Computed values

Within PET-MAD-S 1.6 (machine-learned potential), Li2GeF6 (P4_2/mnm, #136) is found to have an average volume per atom of 10.1 Å³/atom. Experimentally, Li2GeF6 (P321) has a volume of 10.48 Å³/atom (diffraction).

Within PBEsol, a film, in (010) orientation, of Ti3Ir2NiIn2Al (about 13 Å thick, orientation given in the ordered crystal's axes, with gallium in place of the outermost indium) is found to have an average DOS within approximately ±0.2 eV of the Fermi level of 0.738 states/eV per atom.

A platinum-for-magnesium substitution (Pt_Mg) in MgO (Fm-3m, #225) (1 of 27 replaced) was studied in r2SCAN, where its lattice constant a equals 4.226 angstrom, its average distance from the impurity site to the 6 nearest atoms equals 2.238 angstrom and its relative change in volume per atom equals 1.549 %.

Within rVV10, a tellurium-for-selenium substitution (Te_Se) in FeRhSe2 (P-4m2, #115) (12.5% Te-doped) (remark: doubtful) is found to have an average DOS within approximately ±0.4 eV of the Fermi level of 0.703 states/eV per atom and a highest spin moment of any atom of 2.161 μ_B.

Within MACE-MPA-0 (machine-learned potential), a neutral boron interstitial (B_i) in AlBN2 (P-4m2, #115) (32-atom supercell, elemental reference states) is found to have an E_f of 5.46 eV.

Within MGGAC, AgAl (R-3m, #166) is found to have an average DOS within approximately ±0.4 eV of the Fermi level of 0.247 states/eV per atom.

Within HSE06+D3(BJ), a tin-for-iodine substitution (Sn_I) in IOF3 (P2_12_12_1, #19) (12.5% Sn-doped) is found to have a theoretical largest energy gap near the Fermi level of 2.597 eV, a theoretical E_LUMO − E_HOMO of 2.038 eV, a total spin moment ms of the cell of 1 μ_B and a highest spin moment of any atom of 0.201 μ_B.

A neutral indium monovacancy (V_In) in RhPd2In4 (I4/mmm, #139) (28-atom supercell, elemental reference states) was studied in HSE06 (remark: doubtful: it includes the strain energy of another functional's geometry), where its E_f equals 1.33 eV.

Within LDA, a lutetium-for-titanium substitution (Lu_Ti) in TiCoSi (P31m, #157) (1 of 9 replaced) is found to have an average DOS within approximately ±0.4 eV of the Fermi level of 0.714 states/eV per atom.

Within PBEsol, Ni4Mn3Fe (I4/mmm) is found to have a formation energy from the elements of 0.06 eV atom⁻¹.

Sc3Au2Al3Zn (Cm, #8) was studied in r2SCAN, where its average distance d_avg from Zn to the 3 nearest atoms equals 2.584 angstrom and its average distance d_avg from Al to the 3 nearest atoms equals 2.599 angstrom.

Within TASK, TaSi2 (P3_212, #153) is found to have an average DOS within approximately ±0.4 eV of the Fermi level of 0.266 states/eV per atom.